Computed values

Ta2Ge in Pnma
functional: the learned potential PET-MAD, at its own relaxed structure and not DFT's
V0 (MLIP-relaxed structure): 16.79 Å³/atom
MLIP formation energy (MLIP-relaxed structures): -0.372 eV/atom
MLIP energy above competing phases (MLIP-relaxed structures): 11 meV/atom

trigonal Fe2Ga3 in P-3m1, #164
functional: the learned potential PET-OMATPES, at its own relaxed structure and not DFT's
V0 (MLIP-relaxed structure): 14.87 Å³/atom
MLIP formation energy (MLIP-relaxed structures): -0.089 eV/atom
MLIP energy above competing phases (MLIP-relaxed structures): 29 meV/atom

orthorhombic Sr2Co2N3 in Cmm2, #35
functional: the learned potential PET-OMATPES, at its own relaxed structure and not DFT's
V0 (MLIP-relaxed structure): 15.80 Å³/atom
MLIP formation energy (MLIP-relaxed structures): -0.397 eV/atom
MLIP energy above competing phases (MLIP-relaxed structures): 93 meV/atom

tetragonal SrO2 in I4/mmm, #139
functional: the learned potential PET-MAD, at its own relaxed structure and not DFT's
V0 (MLIP-relaxed structure): 13.97 Å³/atom
MLIP formation energy (MLIP-relaxed structures): -2.108 eV/atom
MLIP energy above competing phases (MLIP-relaxed structures): 5 meV/atom
experiment: volume 13.76 Å³/atom (diffraction), formation enthalpy -153.6 kcal/mol, or -2.22 eV/atom (298 K)

rhombohedral Zr2TaC2 in R-3m, #166
functional: the learned potential PET-MAD, at its own relaxed structure and not DFT's
V0 (MLIP-relaxed structure): 14.83 Å³/atom
MLIP formation energy (MLIP-relaxed structures): -0.731 eV/atom
MLIP energy above competing phases (MLIP-relaxed structures): 140 meV/atom

monoclinic Ir2As2S5 in Pc, #7
functional: the learned potential PET-MAD, at its own relaxed structure and not DFT's
V0 (MLIP-relaxed structure): 20.86 Å³/atom
MLIP formation energy (MLIP-relaxed structures): -0.378 eV/atom
MLIP energy above competing phases (MLIP-relaxed structures): 86 meV/atom

Sc2Ni2Si3 in P21/m
functional: the learned potential PET-OMATPES, at its own relaxed structure and not DFT's
V0 (MLIP-relaxed structure): 15.19 Å³/atom
MLIP formation energy (MLIP-relaxed structures): -0.650 eV/atom
MLIP energy above competing phases (MLIP-relaxed structures): 188 meV/atom

tetragonal MoIrAl3 in P4/nmm, #129
functional: the learned potential PET-MAD, at its own relaxed structure and not DFT's
V0 (MLIP-relaxed structure): 16.20 Å³/atom
MLIP formation energy (MLIP-relaxed structures): -0.482 eV/atom
MLIP energy above competing phases (MLIP-relaxed structures): 169 meV/atom

monoclinic BaP2 in P2_1/c, #14
functional: the learned potential PET-MAD, at its own relaxed structure and not DFT's
V0 (MLIP-relaxed structure): 27.01 Å³/atom
MLIP formation energy (MLIP-relaxed structures): -1.017 eV/atom
MLIP energy above competing phases (MLIP-relaxed structures): 2 meV/atom

tetragonal SrPtTe4 in P4/mcc, #124
functional: the learned potential PET-MAD, at its own relaxed structure and not DFT's
V0 (MLIP-relaxed structure): 34.90 Å³/atom
MLIP formation energy (MLIP-relaxed structures): -0.750 eV/atom
MLIP energy above competing phases (MLIP-relaxed structures): 170 meV/atom

orthorhombic ScIrB2 in Pmmn, #59
functional: the learned potential PET-MAD, at its own relaxed structure and not DFT's
V0 (MLIP-relaxed structure): 12.11 Å³/atom
MLIP formation energy (MLIP-relaxed structures): -0.608 eV/atom
MLIP energy above competing phases (MLIP-relaxed structures): 261 meV/atom

cubic Sr3O2 in Ia-3, #206
functional: the learned potential PET-MAD, at its own relaxed structure and not DFT's
V0 (MLIP-relaxed structure): 22.67 Å³/atom
MLIP formation energy (MLIP-relaxed structures): -2.015 eV/atom
MLIP energy above competing phases (MLIP-relaxed structures): 383 meV/atom

trigonal ScRu3Au in P3, #143
functional: the learned potential PET-MAD, at its own relaxed structure and not DFT's
V0 (MLIP-relaxed structure): 15.92 Å³/atom
MLIP formation energy (MLIP-relaxed structures): -0.298 eV/atom
MLIP energy above competing phases (MLIP-relaxed structures): 99 meV/atom

tetragonal Sr3As2 in P-4m2, #115
functional: the learned potential PET-MAD, at its own relaxed structure and not DFT's
V0 (MLIP-relaxed structure): 33.58 Å³/atom
MLIP formation energy (MLIP-relaxed structures): -1.283 eV/atom
MLIP energy above competing phases (MLIP-relaxed structures): 79 meV/atom
experiment: Sr3As2 (phase not stated): formation enthalpy -147.3 kcal/mol, or -1.278 eV/atom (298 K)

triclinic Sc2ZrSnO6 in P-1, #2
functional: the learned potential PET-MAD, at its own relaxed structure and not DFT's
V0 (MLIP-relaxed structure): 13.41 Å³/atom
MLIP formation energy (MLIP-relaxed structures): -3.209 eV/atom
MLIP energy above competing phases (MLIP-relaxed structures): 136 meV/atom

monoclinic Sr2Ga3Si4 in C2/m, #12
functional: the learned potential PET-MAD, at its own relaxed structure and not DFT's
V0 (MLIP-relaxed structure): 22.08 Å³/atom
MLIP formation energy (MLIP-relaxed structures): -0.244 eV/atom
MLIP energy above competing phases (MLIP-relaxed structures): 168 meV/atom

triclinic SrAlO2F in P-1, #2
functional: the learned potential PET-MAD, at its own relaxed structure and not DFT's
V0 (MLIP-relaxed structure): 12.88 Å³/atom
MLIP formation energy (MLIP-relaxed structures): -3.499 eV/atom
MLIP energy above competing phases (MLIP-relaxed structures): 125 meV/atom

triclinic Ag4HfV4O14 in P-1, #2
functional: the learned potential PET-OMATPES, at its own relaxed structure and not DFT's
V0 (MLIP-relaxed structure): 17.36 Å³/atom
MLIP formation energy (MLIP-relaxed structures): -2.036 eV/atom
MLIP energy above competing phases (MLIP-relaxed structures): 34 meV/atom

triclinic Zn3MoO6 in P1, #1
functional: the learned potential PET-MAD, at its own relaxed structure and not DFT's
V0 (MLIP-relaxed structure): 13.16 Å³/atom
MLIP formation energy (MLIP-relaxed structures): -1.751 eV/atom
MLIP energy above competing phases (MLIP-relaxed structures): 106 meV/atom

hexagonal InW3O3 in P6_3/mmc, #194
functional: the learned potential PET-MAD, at its own relaxed structure and not DFT's
V0 (MLIP-relaxed structure): 15.68 Å³/atom
MLIP formation energy (MLIP-relaxed structures): -0.589 eV/atom
MLIP energy above competing phases (MLIP-relaxed structures): 764 meV/atom

zinc-blende CuC
functional: the learned potential PET-MAD, at its own relaxed structure and not DFT's
V0 (MLIP-relaxed structure): 11.11 Å³/atom
MLIP formation energy (MLIP-relaxed structures): 1.656 eV/atom
MLIP energy above competing phases (MLIP-relaxed structures): 1656 meV/atom

rhombohedral Ti3NbAs5 in R3m, #160
functional: the learned potential PET-MAD, at its own relaxed structure and not DFT's
V0 (MLIP-relaxed structure): 18.34 Å³/atom
MLIP formation energy (MLIP-relaxed structures): -0.811 eV/atom
MLIP energy above competing phases (MLIP-relaxed structures): 107 meV/atom

monoclinic P3N5 in P2_1, #4
functional: the learned potential PET-MAD, at its own relaxed structure and not DFT's
V0 (MLIP-relaxed structure): 10.96 Å³/atom
MLIP formation energy (MLIP-relaxed structures): -0.284 eV/atom
MLIP energy above competing phases (MLIP-relaxed structures): 122 meV/atom
experiment: P3N5 (Imm2): volume 9.25 Å³/atom (diffraction); P3N5 (phase not stated): formation enthalpy -71.4 kcal/mol (relative to white phosphorus)

LaFe3Si2 in P6/mmm
functional: the learned potential PET-OMATPES, at its own relaxed structure and not DFT's
V0 (MLIP-relaxed structure): 15.67 Å³/atom
MLIP formation energy (MLIP-relaxed structures): -0.316 eV/atom
MLIP energy above competing phases (MLIP-relaxed structures): 113 meV/atom

orthorhombic Cr2Si in Cmmm, #65
functional: the learned potential PET-OMATPES, at its own relaxed structure and not DFT's
V0 (MLIP-relaxed structure): 11.66 Å³/atom
MLIP formation energy (MLIP-relaxed structures): -0.242 eV/atom
MLIP energy above competing phases (MLIP-relaxed structures): 91 meV/atom

hexagonal CoGe in P6_3/mmc, #194
functional: the learned potential PET-OMATPES, at its own relaxed structure and not DFT's
V0 (MLIP-relaxed structure): 13.24 Å³/atom
MLIP formation energy (MLIP-relaxed structures): 0.007 eV/atom
MLIP energy above competing phases (MLIP-relaxed structures): 112 meV/atom

monoclinic Ga2Sn2O7 in C2/m, #12
functional: the learned potential PET-MAD, at its own relaxed structure and not DFT's
V0 (MLIP-relaxed structure): 11.21 Å³/atom
MLIP formation energy (MLIP-relaxed structures): -1.904 eV/atom
MLIP energy above competing phases (MLIP-relaxed structures): 60 meV/atom

rhombohedral Zn2TiO4 in R-3, #148
functional: the learned potential PET-MAD, at its own relaxed structure and not DFT's
V0 (MLIP-relaxed structure): 13.74 Å³/atom
MLIP formation energy (MLIP-relaxed structures): -2.347 eV/atom
MLIP energy above competing phases (MLIP-relaxed structures): 46 meV/atom
experiment: Zn2TiO4 (P4322): volume 10.81 Å³/atom (diffraction); Zn2TiO4 (alloy, Fd-3m): formation enthalpy -1652 kJ/mol (298.15 K, critical compilation of thermochemical measurements)

CuGa in P63/mmc
functional: the learned potential PET-MAD, at its own relaxed structure and not DFT's
V0 (MLIP-relaxed structure): 15.16 Å³/atom
MLIP formation energy (MLIP-relaxed structures): 0.031 eV/atom
MLIP energy above competing phases (MLIP-relaxed structures): 149 meV/atom

monoclinic PdSiSe3 in C2/m, #12
functional: the learned potential PET-MAD, at its own relaxed structure and not DFT's
V0 (MLIP-relaxed structure): 26.81 Å³/atom
MLIP formation energy (MLIP-relaxed structures): -0.482 eV/atom
MLIP energy above competing phases (MLIP-relaxed structures): 6 meV/atom

orthorhombic Ca2ZrSe4 in Cmmm, #65
functional: the learned potential PET-MAD, at its own relaxed structure and not DFT's
V0 (MLIP-relaxed structure): 28.19 Å³/atom
MLIP formation energy (MLIP-relaxed structures): -1.979 eV/atom
MLIP energy above competing phases (MLIP-relaxed structures): 24 meV/atom

tetragonal Zn3As2 in P4_2/nmc, #137
functional: the learned potential PET-MAD, at its own relaxed structure and not DFT's
V0 (MLIP-relaxed structure): 20.07 Å³/atom
MLIP formation energy (MLIP-relaxed structures): -0.221 eV/atom
MLIP energy above competing phases (MLIP-relaxed structures): 9 meV/atom
experiment: Zn3As2 (I41/acd): formation enthalpy -136.4 kJ/mol (emf of a molten-salt cell); Zn3As2 (Pn-3m): volume 19.61 Å³/atom (diffraction)